First-principles data

1. Hg$_3$SSe$_2$ [P3m1, no. 156], uniaxial strain ε = -1.6% along [11$\bar{2}$0]: DFT (LDA) volume 27 A^3/atom
2. Mo$_4$GeC$_2$Sb [P$\bar{6}$m2, no. 187]: OFR2 volume 14 A^3/atom
3. CdZn$_2$SSe$_2$ [Cm, no. 8], uniaxial strain ε = +2% along [100]: rev-vdW-DF2 volume 24 A^3/atom
4. Mg$_2$RhAl$_3$ intermetallic [R$\bar{3}$m, no. 166]: hybrid DFT (HSE06) volume 17 A^3/atom
5. ZrNb$_2$Se$_4$Te$_2$ [P3m1, no. 156]: optB88-vdW volume 26 A^3/atom
6. W$_2$MoAl intermetallic [P4$_2$/mmc, no. 131]: PET-OMAD-S (machine-learned potential) volume 15 A^3/atom
7. LiNbOsSi (lithium niobium osmium silicide) [F$\bar{4}$3m, no. 216]: SevenNet-l3i5+D3(BJ) (machine-learned potential) volume 14 A^3/atom
8. InGa2AlAs4 [R3m]: GFN1-xTB (tight binding) volume 24 A^3/atom
9. high-temperature BaGeO$_3$: DFT-PBEsol volume 17 A^3/atom
10. In3Ga2N5 [Imm2]: DFT-PBEsol volume 14 A^3/atom
11. ordered Sn$_{0.25}$Ge$_{0.75}$O [P1, no. 1]: r2SCAN+rVV10 volume 16 A^3/atom
12. ordered MgS$_{0.2}$Se$_{0.2}$Te$_{0.6}$ [R3m, no. 160]: MACE-MPA-0 (machine-learned potential) volume 31 A^3/atom
13. K3SbSe3 [R3m]: MS2 volume 34 A^3/atom; vs experimental value: K3SbSe3 (P213): volume 33.51 Å³/atom (diffraction)
14. VSi [P213]: DFT-PBEsol volume 13 A^3/atom
15. GeSi3C3Sn [Cm], +1% biaxial strain in the (010) plane: SevenNet-0 (machine-learned potential) volume 14 A^3/atom
16. MoN (molybdenum nitride) [P6$_3$/mmc, no. 194], biaxially strained by +2.4% in the (11$\bar{2}$0) plane: DFT (LDA) volume 10 A^3/atom; vs experimental value: unstrained MoN (P63mc): volume 10.01 Å³/atom (diffraction)